Within GW (G0W0@r2SCAN), CaBeBCN [P4/mbm] (start: r²SCAN) is found to have a calculated energy gap of 1.8 eV.
AlTeBr [Pbca, #61] was studied in G0W0 with spin-orbit coupling, where its calculated energy gap equals 4.5 eV.
Within hybrid DFT (HSE06), YOF [P2/c, #13] is found to have a calculated energy gap of 6.7 eV. In the lab, YOF (R-3m) shows a band gap of 7.2 eV (powder).
Within hybrid DFT (HSE06), SrWO₄ [I4₁/amd, #141] is found to have a calculated energy gap of 6.1 eV.
W₂SiTeSe₅ [P2, #3] was studied in hybrid DFT (HSE06), where its calculated energy gap equals 1.9 eV.
SrPb3Dy2Ta2O12 [P21] was studied in DFT (r2SCAN) (remark: 4f levels left out), where its calculated energy gap equals 3.7 eV.
Within hybrid DFT (HSE06), GdCuO2 [I41/amd] is found to have a calculated energy gap of 3.1 eV.
Li₃MgZrNb₃W₄O₂₄ [Pmm2, #25] was studied in hybrid DFT (HSE06), where its calculated energy gap equals 3.7 eV.